Calculated properties

crystal; symmetry; system; experimental value; functional; remark; result
Sr3Nb2S7; C2/m, monoclinic; at 1 GPa; -; PBEsol; -; "lattice constant a 6.713 Å; lattice constant b 6.710 Å; lattice constant c 12.54 Å; density 4.108 g/cm³; mean distance to the nearest neighbour 2.550 Å; shortest distance from S to its first shell of neighbours 2.372 Å"
Mn3FeGe4; R3; at 2 GPa; -; PBE; -; change in volume -1.284 %
NiPt; I41/amd, tetragonal; -; Pt0.5Ni0.5 (alloy, disordered fcc, Fm-3m): band gap 0 eV (a metal, no gap); LDA; -; computed band gap 0.00 eV
BaSrTi2O6; P4/mmm, tetragonal; -0.5% uniaxial strain along [001]; -; PBE; -; "energy relative to the unstrained cell 0.237 meV/atom; uniaxial stress, positive in tension -1.250 GPa"
WMoSe2Te2; P-6m2, hexagonal; +0.5% biaxial strain in the (0001) plane; -; HSE06@PBE; doubtful: the step to a band edge, which was taken from another method's bands, may not hold here; computed smallest direct gap 1.249 eV
OsSb2; Pnnm; -; -; r²SCAN; -; lowest optical phonon at the zone centre (negative if imaginary) 98.79 cm⁻¹
BiSbO4; P-4m2; -; -; PBEsol; doubtful; density of states within about 0.2 eV of the Fermi level 0.235 states/eV per atom
ordered Sc0.8In0.2N; R-3m, rhombohedral; +1% uniaxial strain along [11-20], other dimensions held; -; LDA; -; "mean distance to the nearest neighbour 2.227 Å; shortest distance from Sc to its first shell of neighbours 2.207 Å; longest distance from Sc to its first shell of neighbours 2.247 Å"
Ta2Si3C5; P3m1, trigonal; +1.5% uniaxial strain along [0001]; -; MACE-MPA-0 (machine-learned potential); -; volume 12.0 Å³ per atom
cubic perovskite PbZrO3; -; started as Pm-3m; PbZrO3 (Pbam): volume 14.25 Å³/atom (300 K, diffraction); r²SCAN; -; volume 14.4 Å³ per atom
In2GaAlP2As2; Pm, monoclinic; -; -; PBE; -; mean electron effective mass 0.05 electron masses
rock salt TaC; Fm-3m, cubic; -; volume 11.04 Å³/atom (diffraction); r²SCAN; -; volume 11.1 Å³ per atom
HfZrTi2O8; I-4; +1% biaxial strain in the (001) plane; -; MACE-MPA-0 (machine-learned potential); -; volume 11.2 Å³ per atom
InAlN2; P3m1; +0.5% uniaxial strain along [0001]; -; LDA; -; volume 12.6 Å³ per atom
Au2I3; R-3c, rhombohedral; -; -; PBE; without LO-TO splitting; highest zone-center phonon frequency 112 cm⁻¹
KLaTi2O6; Amm2, orthorhombic; +1% uniaxial strain along [100]; -; MACE-MPA-0 (machine-learned potential); -; volume 12.3 Å³ per atom
ordered In0.5Ga0.5N; P3m1, trigonal; at 3 GPa; -; PBEsol; -; "lattice constant a 3.332 Å; lattice constant c 5.472 Å; density 6.711 g/cm³; mean distance to the nearest neighbour 1.981 Å; shortest distance from Ga to its first shell of neighbours 1.912 Å; longest distance from Ga to its first shell of neighbours 2.009 Å"
GaBP2; P3m1, trigonal; +0.8% biaxial strain in the (0001) plane; -; PBE+D3(BJ); -; computed smallest direct gap 0.861 eV
Pb2HfTiO6; I4mm; +1% biaxial strain in the (100) plane; -; RPBE; -; computed smallest direct gap 2.660 eV
PtNi3SiGe3; Pm, monoclinic; -2.4% uniaxial strain along [001]; -; PBE; -; "density of states within about 0.2 eV of the Fermi level 0.306 states/eV per atom; energy relative to the unstrained cell 3.459 meV/atom; uniaxial stress, positive in tension -3.148 GPa"
TiSiO4; Cmmm; +0.75% biaxial strain in the (001) plane; -; PET-MAD-S 1.6+D3(BJ) (machine-learned potential); -; volume 9.1 Å³ per atom
MgGeO3; R32, rhombohedral; +1.6% biaxial strain in the (11-20) plane; unstrained MgGeO3 (C2/c): volume 10.88 Å³/atom (293 K, diffraction); r²SCAN; -; volume 9.8 Å³ per atom
GaP; -; -; electronic permittivity 9.08, refractive index 3.3 (at 1-2 THz); PBEsol; -; "mean electronic relative permittivity 10.67; long-wavelength refractive index (mean over directions) 3.267; birefringence (extraordinary less ordinary index) 0.000"
PbO; -; sheet, on the lattice of SnO; -; r²SCAN; doubtful: two programs disagree under PBEsol; hole mass (harmonic mean over directions) 2.256 m_e
cubic LaAlO3; Pm-3m, cubic; -2% biaxial strain in the (111) plane; unstrained LaAlO3 (R-3c): band gap 5.6 eV (single crystal, optical measurement); GW (G0W0@PBEsol); -; computed smallest direct gap 4.960 eV
FePtNi6; P4/mmm, tetragonal; +1.12% shear strain between [100] and [001]; -; PET-OMat-S (machine-learned potential); -; "energy relative to the unstrained cell 0.543 meV/atom; shear stress 1.348 GPa"
BaO6BrCl; Cc, monoclinic; +2.4% biaxial strain in the (010) plane; -; PBEsol; doubtful; mean electron effective mass 1.72 electron masses
MgZnO2; P3m1; P3m1 order with 50% unlike pairs; -; PBE; -; energy relative to the P3m1 order with 17% unlike pairs -4.870 meV/atom
AgCd; Fd-3m, cubic; -; -; r²SCAN; -; "density of states within about 0.2 eV of the Fermi level 0.246 states/eV per atom; mean Fermi velocity 15.27 10⁵ m/s"
K3Br2I; P-6m2; -; -; HSE06@PBE; -; computed smallest direct gap 4.476 eV
Hf3TiB4; Cmmm; -; -; MACE-MPA-0 (machine-learned potential); -; formation energy -0.39 eV per atom
VTaGe4; Pmc21; -; -; PET-OMat-S (machine-learned potential); -; volume 16.4 Å³ per atom